Computed values

1. TiTa2NbC4 in Cmmm: LAK (remark: doubtful: it includes the strain energy of another functional's geometry) formation energy -0.74 eV per atom
2. WMoTe4 in C2/m, nanosheet, 1 layer: RPBE (remark: doubtful: it includes the strain energy of another functional's geometry) formation energy -0.19 eV per atom
3. rock-salt NaCl in Fm-3m: revPBE (remark: doubtful: it includes the strain energy of another functional's geometry) formation energy -1.77 eV per atom; vs expt.: formation enthalpy -411 kJ/mol (298 K, thermochemical table)
4. Bi2Sb2SeTe5 in Pm, nanosheet, 1 layer: DFT (LDA) (remark: doubtful: it includes the strain energy of another functional's geometry) formation energy -0.11 eV per atom
5. MoPt2 in Immm: SevenNet-l3i5 (machine-learned potential) formation energy -0.39 eV per atom
6. Zr3NbMoWN6 in Cm: MACE-MPA-0 (machine-learned potential) formation energy -0.95 eV per atom
7. TiNb2MoN4 in P-3m1: PET-MAD-S 1.6 (machine-learned potential) formation energy -1.24 eV per atom
8. BiTaTe4 in Pmn21: DFT-PBEsol formation energy -0.17 eV per atom